{"formula": "monoclinic InGaAl2N4", "sg": "Pm, #6", "xc": "r2SCAN", "remark": "doubtful: it includes the strain energy of another functional's geometry", "formation energy [eV atom⁻¹]": -0.91}
{"formula": "ScTaO4", "sg": "Cmc21", "xc": "PBE", "remark": "doubtful", "harmonic mean of the directional hole effective masses [m₀]": 1.505}
{"formula": "tetragonal Ni3Fe", "sg": "I4/mmm, #139", "case": "under biaxial strain of -1.2% in the (001) plane", "experiment": "unstrained Ni3Fe (Pm-3m): saturation moment per atom 1.183 μB (magnetic induction)", "xc": "PBEsol", "magnetic moment [μ_B/atom]": 1.11}
{"formula": "bct tin", "sg": "I4/mmm, #139", "experiment": "volume 29.51 Å³/atom (diffraction)", "xc": "r2SCAN", "average volume per atom [Å^3/atom]": 27.1}
{"formula": "tetragonal Au2CuAl", "sg": "I-4m2, #119", "xc": "PBEsol", "average volume per atom [Å^3/atom]": 14.9}
{"formula": "trigonal ordered AlP0.5As0.5", "sg": "P3m1, #156", "case": "uniaxially strained by +1.5% along [11-20]", "xc": "LDA", "mean transverse strain ε_trans [%]": -0.399}
{"formula": "orthorhombic TiTaAl4", "sg": "Amm2, #38", "case": "uniaxially strained by -3% along [010]", "xc": "PBEsol", "average volume per atom [Å^3/atom]": 15.5}
{"formula": "cubic hafnium dihydride (HfH2)", "sg": "Fm-3m, #225", "case": "at the lattice parameters of TiH2", "xc": "PBE", "D(E) averaged from about 0.2 eV below to about 0.2 eV above EF [states/eV per atom]": 0.343, "mean carrier speed at the Fermi energy [10⁵ m/s]": 3.224, "elastic tensor component C11 [GPa]": 215.3, "elastic tensor component C12 [GPa]": 362.4, "elastic tensor component C44 [GPa]": -64.76}
{"formula": "tetragonal SnCuO2", "sg": "P4/nmm, #129", "xc": "PBE+D3(BJ)", "density ρ [g/cm^3]": 6.177, "⟨dNN⟩ [angstrom]": 2.024, "lattice parameter a [angstrom]": 3.826, "average Cu-site bond length (4 nearest neighbors) [angstrom]": 1.953}
{"formula": "monoclinic Zn4S3O", "sg": "Cm, #8", "case": "under biaxial strain of -1.2% in the (010) plane", "xc": "PET-OMAD-S (machine-learned potential)", "strain energy per atom [meV/atom]": 2.291, "half-trace of the in-plane stress tensor (compression negative) [GPa]": -1.750}
{"formula": "orthorhombic TiVN2", "sg": "Pmm2, #25", "case": "under biaxial strain of +1% in the (010) plane", "xc": "r2SCAN", "average volume per atom [Å^3/atom]": 9.3}
{"formula": "cubic titanium disilicide (TiSi2)", "sg": "Fm-3m, #225", "xc": "r2SCAN", "D(E) averaged from about 0.2 eV below to about 0.2 eV above EF [states/eV per atom]": 0.675, "mean carrier speed at the Fermi energy [10⁵ m/s]": 5.505, "degree of spin polarisation around EF [%]": 31.06, "largest atomic spin magnetic moment [μB]": 0.594}